First-principles data

Compound	Symmetry	Case	observed	Method	Remark	Result
Mn-Al compound MnAl<sub>12</sub>	Im-3	Zn on the Mn site, 1 in 4	-	SevenNet-l3i5 (machine-learned potential)	-	substitution energy 1.9 eV
FeGeOSe	Pca21	sheet, 2 layers	-	HSEsol	not the ground state; doubtful: the cells may differ in a second way, such as a distortion that only some of them made, so their differences needn't come from the stated change	largest spin moment on one atom 3.547 μB
φ-AgIn<sub>2</sub>	-	-	a = 6.881, c = 5.62 Å (diffraction)	r²SCAN	doubtful: the k-mesh, or the interpolation on it, may be too coarse	lattice constant a 6.923 Å; lattice constant c 5.609 Å
YScCTe	P6<sub>3</sub>mc	(11-20) slab, 5.5 Å film	-	HSE06	-	theoretical band gap 1.0 eV